r2SCAN run on K₁₂WO₆ in #147 finished: magnetic moment = 0.00 μB per atom
r2SCAN run on AgAuZn₂ in #225 finished: volume per atom = 15.5 Å³/atom [experiment: volume 15.60 Å³/atom (diffraction)]